First-principles data

We ran PET-OMat-S (machine-learned potential) on GaAlTe3(010) surface (space group Cc) (film thickness 12.6 Å) and found that its γ_surf is 0.26 J/m².

When a nanosheet of ordered WS1.5Te0.5 (space group Cm) (layer count 3) is calculated with r²SCAN+D3(BJ) (remark: doubtful), the ionization potential (IP) is 5.87 eV.

When SrInClBr2(010) surface (space group P21/m) (film thickness 11.8 Å) is calculated with PET-OMAD-S (machine-learned potential), the γ_surf is 0.20 J/m².

When a bismuth dopant on a tin site in LaRhSn (space group P31m) (1 in every 9 substituted) is calculated with DFT-PBEsol, the electronic density of states near the Fermi level (within about 0.4 eV) is 0.601 states/eV per atom.

When an arsenic dopant on a silicon site in TaIrSi (space group F-43m) (1 in every 16 substituted) is calculated with DFT-PBEsol (remark: doubtful: the moment doesn't fit the electron count, so bands are partly filled on this k-mesh), the calculated largest spacing between adjacent energy levels near the Fermi level is 0.727 eV and the calculated gap between the highest occupied and lowest unoccupied levels is 0.000 eV.

When BaRh2Zn (space group R3m) is calculated with DFT-HSE06 (remark: doubtful: it includes the strain energy of another functional's geometry), the enthalpy of formation is -0.36 eV atom⁻¹.

When CaIr2Zn4 (space group I4/mmm) is calculated with DFT-HSE06, the electronic density of states near the Fermi level (within about 0.4 eV) is 0.384 states/eV per atom.

When Cs2Rb4Au6Sb3As (space group Pm) is calculated with DFT-r2SCAN, the conduction-band effective mass is 0.28 mₑ.

When a neutral copper vacancy in Hf3Cu2Zn3 (space group P-62m) (pure-element reservoirs, 24-atom supercell) is calculated with MACE-MPA-0 (machine-learned potential) (remark: doubtful: it relaxed to a cell whose proportions differ from the given one's by over 8%), the formation energy E_f is 0.69 eV.

We ran HSE12s on a molybdenum dopant on a hafnium site in Hf3V2Ge3 (space group P63/mcm) (1 in every 12 substituted) and found that its electronic density of states near the Fermi level (within about 0.4 eV) is 0.391 states/eV per atom.

When a neutral Ba vacancy in Ba2LuBiO6 (space group C2/m) (30-atom cell) is calculated with optPBE-vdW, the total magnetic moment per cell is 1.999 μB and the maximum spin magnetic moment on a single atom is 0.155 μB.

We ran DFT-HSE06 on NiAs-type TiSe(11-20) surface (film thickness 8.4 Å) (remark: doubtful: it includes the strain energy of another functional's geometry) and found that its γ_surf is 0.96 J/m².

When an indium dopant on a germanium site in spinel Mg2GeO4 (1 in every 8 substituted) is calculated with DFT-r2SCAN, the energy of substitution is 3.28 eV.

We ran DFT-r2SCAN on CoAg3Cu2 (space group P3m1) and found that its enthalpy of formation is 0.21 eV atom⁻¹.

We ran HISS on a neutral Pt vacancy (next to 4 Mg and 8 Pt) in MgPt6Sn (space group P4/mmm) (32-atom cell) and found that its electronic density of states near the Fermi level (within about 0.4 eV) is 0.475 states/eV per atom.

We ran DFT-PBEsol on BaAu8Cu4 (space group C2/m) (remark: doubtful) and found that its electronic density of states near the Fermi level (within about 0.4 eV) is 0.259 states/eV per atom.

We ran SevenNet-l3i5 (machine-learned potential) on NbMn2(10-10) surface (space group P63/mmc) (film thickness 8.2 Å) and found that its γ_surf is 2.34 J/m².

We ran DFT-PBEsol on Sr2Ni2SnSi3 (space group Cm) and found that its mean nearest-neighbour (NN) distance of silicon for a coordination number of 3 is 2.404 Å and its mean nearest-neighbour (NN) distance of tin for a coordination number of 3 is 2.590 Å.

We ran r²SCAN+rVV10 on ordered In0.75Ga0.25As (space group P3m1) and found that its calculated gap between the highest occupied and lowest unoccupied levels is 0.000 eV.

When Re substituting for Mg in MgO2 (space group Pa-3) (1 in 8) is calculated with vdW-DF (remark: doubtful: it includes the strain energy of another functional's geometry), the energy of substitution is 2.10 eV.

When a neutral silicon vacancy in YSiO (space group R-3m) (pure-element reservoirs, 24-atom supercell) is calculated with MACE-MPA-0+D3(BJ) (machine-learned potential), the formation energy E_f is 1.79 eV.

When Hf substituting for In in PdIn (space group Pm-3m) (1 in 16) is calculated with SevenNet-l3i5 (machine-learned potential), the energy of substitution is -0.78 eV.

We ran DFT-HSE06 on P substituting for S (4-fold site) in TiVS3 (space group P21/m) (1 in 18) (remark: doubtful: it includes the strain energy of another functional's geometry) and found that its energy of substitution is 1.25 eV.

We ran DFT-HSE06 on hexagonal Ga2S3 and found that its calculated largest spacing between adjacent energy levels near the Fermi level is 2.910 eV and its calculated gap between the highest occupied and lowest unoccupied levels is 2.910 eV. As measured, Ga2S3 (Cc) has a band gap of 2.8 eV.

We ran PET-OMat-S (machine-learned potential) on V3PtN(100) surface (space group C2/m) (film thickness 17.6 Å) and found that its γ_surf is 2.54 J/m².

We ran HSEsol on W4Rh5Zn (space group P4/mmm) and found that its calculated Eg is 0.00 eV.

We ran r²SCAN+D3(BJ) on Cs4Pd2TeSe3 (space group Pm) and found that its direction-averaged hole mass mh (harmonic mean) is 0.914 mₑ.

We ran N12-SX on orthorhombic KCN(001) surface (space group Pmmn) (film thickness 15.8 Å) and found that its ionization potential (IP) is 7.38 eV.

We ran r²SCAN+D3(BJ) on a neutral nitrogen vacancy (site 3 of 5) in ordered Ga0.4Al0.6N (space group R3m) (simulation box of 40 atoms) and found that its calculated largest spacing between adjacent energy levels near the Fermi level is 2.059 eV and its calculated gap between the highest occupied and lowest unoccupied levels is 0.000 eV. In experiments on Ga0.4Al0.6N (alloy, wurtzite, P63mc), the band gap is 4.72 eV (film, 295 K, optical transmission).

We ran HSEsol on Si3GeC4 (space group Cm) and found that its calculated Eg is 2.89 eV.

We ran DFT (LDA) on a carbon dopant on a nitrogen site in gamma′-Fe3PtN (12.5% C-doped) and found that its electronic density of states near the Fermi level (within about 0.4 eV) is 1.098 states/eV per atom, its spin polarization near the Fermi level is -23.78 %, its total magnetic moment per cell is 56.36 μB and its maximum spin magnetic moment on a single atom is 2.145 μB.

We ran r²SCAN+D3(BJ) on an iodine dopant on a tellurium site (6-fold site) in Te4O9 (space group R-3) (1 in every 8 substituted) and found that its total magnetic moment per cell is 0.999 μB and its maximum spin magnetic moment on a single atom is 0.145 μB.